First-principles data

MgGeO<sub>3</sub> in P2<sub>1</sub>/m, No. 11 / HSE06+D3 / cell volume per atom 12.1 A^3/atom [experiment: MgGeO3 (C2/c): volume 10.88 Å³/atom (293 K, diffraction)]
V<sub>2</sub>Mn<sub>2</sub>FeAl in Cmcm, No. 63 / GGA-PBEsol / bulk modulus B<sub>0</sub> 214 GPa